Simulation summary

We ran DFT (LDA) on Mn3Pd3Si2Ge in P-6, #174 and found that its volume is 13.4 Å³ per atom.
When MgSiP2 in R-3m is calculated with PET-OMat-S (machine-learned potential), the volume is 16.7 Å³ per atom. In experiments on MgSiP2 (I-42d), the volume is 20.65 Å³/atom (diffraction).
When RhCo2 in P-3m1, #164 is calculated with SevenNet-0 (machine-learned potential), the volume is 12.0 Å³ per atom.
When L12 Fe3Ni is calculated with PET-OMat-S (machine-learned potential), the volume is 10.4 Å³ per atom.
When InGa3TeSeS2 in P3m1 is calculated with PBE+D3(BJ), the volume is 25.3 Å³ per atom.
We ran DFT (LDA) on In4S3 in Pnnm and found that its volume is 23.8 Å³ per atom.
We ran PBE+D3(BJ) on Hf2ZrTiTe8 in P2/m, #10 and found that its volume is 27.5 Å³ per atom.
We ran DFT-PBEsol on In2PBi in R3m, #160 and found that its volume is 31.0 Å³ per atom.
We ran DFT-PBE on Ba3SrSn4O12 in Im-3m, #229 and found that its volume is 14.8 Å³ per atom.
We ran DFT-r2SCAN on AlGa2As3 in P3m1, #156 and found that its volume is 22.8 Å³ per atom.
We ran MACE-MPA-0 (machine-learned potential) on CaZn3Cu2 in Cmmm, #65 and found that its volume is 16.8 Å³ per atom.
We ran DFT-PBEsol on GeSiO4 in Pc and found that its volume is 15.0 Å³ per atom.
We ran PBE+D3 on Ag3CuI4 in P-43m, #215 and found that its volume is 33.2 Å³ per atom.
When Fe6Ni2AsP3 in Pm is calculated with MACE-MPA-0 (machine-learned potential), the volume is 11.3 Å³ per atom.
We ran MACE-MPA-0 (machine-learned potential) on tin dioxide (SnO2) in I4/m, #87 and found that its volume is 15.6 Å³ per atom. As measured, SnO2 (P42/mnm) has a volume of 11.91 Å³/atom (diffraction).
When zinc-blende aluminum arsenide in F-43m, #216 is calculated with LAK, the volume is 23.5 Å³ per atom. When it is measured, the volume is 22.67 Å³/atom (diffraction).
We ran SevenNet-l3i5 (machine-learned potential) on Hf3SnGe2Si2O16 in C2 and found that its volume is 10.3 Å³ per atom.
We ran EAM (force field) on MoAg in P21/m, #11 (remark: doubtful) and found that its volume is 17.5 Å³ per atom.
We ran DFT (LDA) on PbAl2 in P-3m1, #164 and found that its volume is 21.1 Å³ per atom.
When Au2S3 in Fdd2 is calculated with DFT-PBEsol, the volume is 20.4 Å³ per atom.
We ran DFT-PBE on Co2Ni3Cu2 in R3m, #160 and found that its volume is 11.2 Å³ per atom.
We ran DFT-PBEsol on LiAgIn2S4 in C2, #5 and found that its volume is 23.1 Å³ per atom.
We ran PBE+D3(BJ) on Mo2V2Se3Te5 in Pm, #6 and found that its volume is 21.8 Å³ per atom.
When diamond (carbon) is calculated with DFT-PBE, the volume is 5.7 Å³ per atom. Experimentally, it has a volume of 5.67 Å³/atom (313 K, diffraction).
When MgTiO3 in C2/m is calculated with rigid-ion Morse (force field), the volume is 11.4 Å³ per atom. Experimentally, MgTiO3 (R-3) has a volume of 10.25 Å³/atom (diffraction).
We ran DFT-PBEsol on Sn2Si5C in P-42m, #111 and found that its volume is 20.0 Å³ per atom.
When TaW3S8 in Cm, #8 is calculated with PBE+D3(BJ), the volume is 17.5 Å³ per atom.
When In4Sb4SeSTe10 in P1, #1 is calculated with PBE+D3(BJ), the volume is 30.1 Å³ per atom.
When Hg3ZnSe2S2 in Pm, #6 is calculated with PET-MAD-S 1.6 (machine-learned potential), the volume is 26.1 Å³ per atom.
We ran CHGNet 0.3.0+D3(BJ) (machine-learned potential) on zinc tungstate (ZnWO4) in C2/c, #15 and found that its volume is 11.9 Å³ per atom. When ZnWO4 (P2/c) is measured, the volume is 11.07 Å³/atom (293 K, diffraction).
When ferroelectric LiNbO3 in R3c is calculated with DFT-PBEsol, the volume is 10.5 Å³ per atom. As measured, LiNbO3 (R3c) has a volume of 10.61 Å³/atom (293 K, diffraction).
We ran PW91 on hcp Li in P63/mmc and found that its volume is 20.4 Å³ per atom. In the lab, it shows a volume of 21.34 Å³/atom (78 K, diffraction).